Calculated properties

When tellurium disulfide (P6$_3$/mmc, #194) is calculated with HSE06+D3(BJ), the calculated band gap is 0.60 eV.
When KInSe (Cmcm, #63) is calculated with DFT (r2SCAN), the lowest optical phonon at the zone centre (negative if imaginary) is 54.17 cm⁻¹.
We ran vdW-DF2 on Na$_3$Li$_3$Zn$_2$NiO$_6$ (P31m, #157) (remark: doubtful: it includes the strain energy of another functional's geometry) and found that its energy of formation is -1.83 eV/atom.
We ran PBEsol+U on Ti$_4$AuAsO$_2$ (P-6m2, #187) and found that its density of states within about 0.2 eV of the Fermi level is 0.457 states/eV per atom.
When C8H20AsLiO4 (C2/c) (at 12 GPa) is calculated with LDA+SOC, the largest spin moment on one atom is 0.339 μB and the largest orbital moment on one atom, in size is 0.012 μB.
When MgYCu4 (F-43m) is calculated with PET-MAD-S 1.6 (machine-learned potential), the shear modulus (Hill average) is 37.65 GPa, the Young's modulus (Hill average) is 98.64 GPa, the elastic constant C11 is 123.8 GPa, the elastic constant C12 is 67.96 GPa, the elastic constant C44 is 46.01 GPa and the Poisson's ratio (Hill average) is 0.310.
We ran DFT (r2SCAN) on Cs2BiF6 (Fm-3m) (remark: doubtful: the average over energy may be far from the value at the Fermi level itself, and can even change the other way) and found that its density of states within about 0.2 eV of the Fermi level is 0.544 states/eV per atom.
When WIrNi$_4$ (F-43m, #216) (-1.5% biaxial strain in the (001) plane, other dimensions held) is calculated with LAK, the calculated band gap is 0.00 eV.
We ran hybrid DFT (HSE06) on LaFe2Ga (P63/mmc) (spins ferromagnetic) and found that its density of states within about 0.4 eV of the Fermi level is 0.488 states/eV per atom, its spin polarisation near the Fermi level is -5.55 % and its largest spin moment on one atom is 2.693 μB.
When YSn$_3$N$_4$ (P6$_3$/mmc, #194) is calculated with PET-OMAD-S (machine-learned potential) (remark: without LO-TO splitting), the top optical phonon is 574 cm-1.
When H4MnO2Cl2 (C2/m) (+3% uniaxial strain along [001], other dimensions held) is calculated with DFT (r2SCAN) (remark: not the ground state; doubtful), the hole mass (harmonic mean over directions) is 2.020 m_e.
When Cs$_2$CdTiO$_4$ (I-4, #82) is calculated with r²SCAN+D3(BJ), the lowest optical phonon at the zone centre (negative if imaginary) is 44.57 cm⁻¹, the mean electronic relative permittivity is 3.418, the long-wavelength refractive index (mean over directions) is 1.849 and the birefringence (extraordinary less ordinary index) is -0.044.
We ran MACE-MPA-0 (machine-learned potential) on TiIr4In3 (I4/mmm) and found that its bulk modulus is 199 GPa.
In the lab, unstrained AgGaTe2 (I-42d) shows a volume of 29.51 Å³/atom (diffraction). We ran DFT (r2SCAN) on silver gallium telluride (Amm2, #38) (-0.8% uniaxial strain along [010]) and found that its volume is 31.1 Å³/atom.
When Ni$_2$ZrSnO$_6$ (R3, #146) (spins ferromagnetic) is calculated with optB88-vdW, the mean electron mass is 2.83 m_e.
We ran RS-DDH on ZnTl$_2$CdF$_6$ (P4/mmm, #123) (at 3 GPa) and found that its calculated smallest direct gap is 6.197 eV.
We ran PET-OMat-S (machine-learned potential) on SrInAlS$_4$ (P4/nbm, #125) (remark: without LO-TO splitting) and found that its top optical phonon is 445 cm-1.
When Sc$_4$BiSe$_3$ (I4/mmm, #139) is calculated with hybrid DFT (HSE06), the density of states within about 0.2 eV of the Fermi level is 0.410 states/eV per atom, the shear modulus (Hill average) is 41.96 GPa, the Young's modulus (Hill average) is 107.4 GPa, the elastic constant C11 is 182.2 GPa, the elastic constant C12 is 31.06 GPa and the elastic constant C13 is 27.54 GPa.
When C$_6$H$_{12}$Cl$_2$HgN$_4$Se$_3$ (P-1, #2) is calculated with rVV10 (remark: doubtful: it relaxed to a cell whose proportions differ from the given one's by over 8%), the volume is 13.0 Å³/atom.
When Sc4CdCu2Zn (R-3m) is calculated with DFT (PBEsol), the volume is 18.1 Å³/atom.
When tetragonal Li4Rb3KTe4 (I4mm) (biaxially strained by -1.5% in the (001) plane, cell otherwise fixed) is calculated with DFT (PBEsol), the mean electron mass is 0.23 m_e.
We ran DFT (r2SCAN) on MnFe$_3$N$_4$ (Amm2, #38) and found that its density of states within about 0.4 eV of the Fermi level is 0.694 states/eV per atom and its energy relative to the I-42m order is -1.397 meV/atom.
When copper aluminum telluride (P4$_2$/m, #84) is calculated with PBEsol+D3 (remark: doubtful: it includes the strain energy of another functional's geometry), the energy of formation is -0.06 eV/atom.
When C$_{18}$H$_{10}$Cl$_2$ (P-1, #2) (at 2 GPa) is calculated with r²SCAN+D3(BJ) (remark: without LO-TO splitting), the top optical phonon is 3220 cm-1.